1. ZrNiGe2 (P4/nmm): PBEsol shear modulus 78 GPa, Young modulus 196 GPa
2. Ga₃Rh₂Fe₃ (R3m, no. 160): r2SCAN mean atomic volume 13 Å^3/atom
3. Pt₂MgSc₃ (Pmc2₁, no. 26): r2SCAN B0 92 GPa
4. Sr₃B₂S₆ (C2/c, no. 15), neutral vacancy on the B sublattice, boron-rich environment: r²SCANh formation energy 3.0 eV
5. MgLiKSe₂ (I4̄m2, no. 119): HSE06 formation energy per atom -1.4 eV per atom
6. antiperovskite PbCa₃O: r2SCAN mean atomic volume 23 Å^3/atom [experiment: volume = 22.77 Å³/atom (diffraction)]
7. Zn₆Ba₅ (Cmmm, no. 65): r²SCAN+rVV10, for its lowest face surface energy γ 0.40 J/m², work function Φ 2.16 eV
8. Hf₂ScN₃ (P6₃/mmc, no. 194): r2SCAN formation energy per atom -2.0 eV per atom
9. TiSiO4 (F-43m): HSE06 computed direct band gap 6.10 eV
10. Pt2InSe3 (P-3m1): r²SCAN+rVV10 B0 63 GPa
11. Sb2TeS2 (R3m): optB86b-vdW mean atomic volume 27 Å^3/atom
12. TaKO₃ (Pm3̄m, no. 221): LDA mean atomic volume 12 Å^3/atom [experiment: volume = 12.69 Å³/atom (298 K, diffraction)]
13. Lu3Pd4Si4 (Immm), no spin: r²SCAN+rVV10 formation energy per atom -0.9 eV per atom
14. Sr₄Ba₃O₇ (R3̄m, no. 166): r²SCAN+rVV10 magnetic moment 0.0 Bohr magnetons per atom
15. pyrochlore Hf₂La₂O₇ (Fd3̄m, no. 227): r2SCAN hole polaron level above the VBM 1.78 eV, hole self-trapping energy 0.589 eV
16. beta-MoFeO₄: r²SCAN+U density 4.33 g/cc, energy relative to competing phases 19 meV/atom [experiment: density = 4.368 g/cm³ (β (MnMoO4 type, monoclinic), X-ray density)]